With hybrid DFT (HSE06), we obtain for a neutral F vacancy (site 2 of 6) in a sheet of MnAs2F12 (45-atom cell) (remark: doubtful) an electron affinity of 8.04 eV.
With DFT (r2SCAN), we obtain for orthorhombic zinc diphosphide(100) surface in Pna2_1 (thickness t = 13.8 Å) an electron affinity of 3.52 eV.
With DFT (r2SCAN), we obtain for orthorhombic Ra2PdO3(001) surface in Immm (thickness t = 6.7 Å) an electron affinity of 1.83 eV.
With HLE16, we obtain for orthorhombic uranium(VI) oxide(100) surface in P2_12_12_1 (thickness t = 10.4 Å) an electron affinity of 7.58 eV.
With DFT (r2SCAN), we obtain for tetragonal AcZnPO(100) surface in P4/nmm (thickness t = 14.3 Å) an electron affinity of 2.60 eV.
With DFT (r2SCAN), we obtain for the (100) surface of CaMgGe in P4/nmm (13.1 Å film) an electron affinity of 2.98 eV.
With hybrid DFT (HSE06), we obtain for the (100) surface of RbSrCl2Br in P4/mbm (11.4 Å film) an electron affinity of 1.94 eV.
Calculations on a two-dimensional crystal of monoclinic Pt3TiTeSe7 in Cm (2-layer) with r2SCAN+rVV10 (remark: doubtful) yield an electron affinity of 5.38 eV.
Calculations on tetragonal InAl2As2Sb(100) surface in I-4m2 (thickness t = 8.5 Å) with DFT (r2SCAN) yield an electron affinity of 3.98 eV.
Calculations on tetragonal Na4SnSe4(001) surface in P-42_1c (thickness t = 10.9 Å) with DFT (r2SCAN) yield an electron affinity of 3.76 eV.
Calculations on rhombohedral zinc oxide(11-20) surface in R3m (thickness t = 8.1 Å) with DFT (r2SCAN) yield an electron affinity of 4.41 eV. Experiment gives ZnO (P63mc) an electron affinity of 4.38 eV ((11-20) face).
With DFT-PBEsol, we obtain for rhombohedral ordered CdS0.75Te0.25(11-20) surface in R3m (thickness t = 10.6 Å) an electron affinity of 4.32 eV.
Calculations on a two-dimensional crystal of monoclinic Tl2ReBr6 in C2/m (layer number N = 1) with hybrid DFT (HSE06) (remark: not the ground state) yield an electron affinity of 4.33 eV.
With DFT (r2SCAN), we obtain for tetragonal Ba3Y2O6(101) surface in I4/mmm (thickness t = 8.5 Å) an electron affinity of 1.01 eV.
With DFT (r2SCAN), we obtain for the (100) surface of Cd3Zn2S5 in C2 (13.4 Å film) an electron affinity of 4.76 eV.
With HISS, we obtain for orthorhombic SrCuCo2F8(010) surface in Cmmm (thickness t = 3.6 Å) an electron affinity of 5.05 eV.